First-principles data

At the HSE06 level, Cu5FeO4 (#2) shows a largest atom-resolved magnetic moment of 3.67 μ_B, a Js of 0.00 T and a FM stabilisation energy against the most favourable competing order of -281 meV per magnetic atom.

At the r2SCAN level, Fe4Ni2Pt (#10) shows a largest atom-resolved magnetic moment of 3.05 μ_B, a Js of 1.84 T, a Fermi-level spin polarization magnitude of 56 % and a FM stabilisation energy against the most favourable competing order of 55 meV per magnetic atom.

According to r2SCAN, MoMnSi (Pnma) has a largest atom-resolved magnetic moment of 2.91 μ_B, a Js of 0.00 T, a Fermi-level spin polarization magnitude of 0.00 % and a FM stabilisation energy against the most favourable competing order of -80 meV per magnetic atom.

At the r2SCAN+U level, Ni2MoO6 (#1) (remark: the magnetic order is undecided) shows a largest atom-resolved magnetic moment of 1.68 μ_B, a Js of 0.04 T and a FM stabilisation energy against the most favourable competing order of -28 meV per magnetic atom.

At the r2SCAN level, FeSe (P4/nmm) shows a largest atom-resolved magnetic moment of 3.07 μ_B, a Js of 0.00 T and a FM stabilisation energy against the most favourable competing order of -335.5 meV per magnetic atom.

At the r2SCAN level, Au2TiSi (#63) shows a largest atom-resolved magnetic moment of 0.66 μ_B, a Js of 0.00 T, a Fermi-level spin polarization magnitude of 0.00 % and a FM stabilisation energy against the most favourable competing order of -17 meV per magnetic atom.

When Cr2GaN (P63/mmc) is measured, the ordered moment is 1.56 μB (for Cr, 6 K, neutron powder diffraction). According to PBEsol, Cr2GaN MAX phase has a largest atom-resolved magnetic moment of 1.01 μ_B, a Js of 0.00 T, a Fermi-level spin polarization magnitude of 0.00 % and a FM stabilisation energy against the most favourable competing order of -27 meV per magnetic atom.

According to r2SCAN+rVV10, Cu3VS3 (#1) (remark: the magnetic order is undecided) has a largest atom-resolved magnetic moment of 2.30 μ_B, a Js of 0.00 T, a Fermi-level spin polarization magnitude of 0.00 % and a FM stabilisation energy against the most favourable competing order of -3 meV per magnetic atom.

According to r2SCAN, MnPdPt2 (#123) has a largest atom-resolved magnetic moment of 4.09 μ_B, a Js of 0.93 T, a Fermi-level spin polarization magnitude of 1 % and a FM stabilisation energy against the most favourable competing order of 7 meV per magnetic atom.

At the r2SCAN level, CuTa2O6 (copper(II) tantalate) (#14) shows a largest atom-resolved magnetic moment of 0.70 μ_B, a Js of 0.00 T and a FM stabilisation energy against the most favourable competing order of -2 meV per magnetic atom.

At the r2SCAN level, Nb4Fe7Ge (P-3m1) shows a largest atom-resolved magnetic moment of 2.57 μ_B, a Js of 0.00 T, a Fermi-level spin polarization magnitude of 0.00 % and a FM stabilisation energy against the most favourable competing order of -11 meV per magnetic atom.

At the r2SCAN level, VCoSi (Pnma) shows a largest atom-resolved magnetic moment of 1.05 μ_B, a Js of 0.00 T and a FM stabilisation energy against the most favourable competing order of -29 meV per magnetic atom.